First-principles data

compound, symmetry, functional, calculated band gap [eV], expt.
SnO2, "P3221, no. 154", DFT-PBEsol, 1.88, "SnO2 (P42/mnm): band gap 3.6 eV (300 K, optical)"
TlSbSTe, Pmm2, rVV10, 0.00, -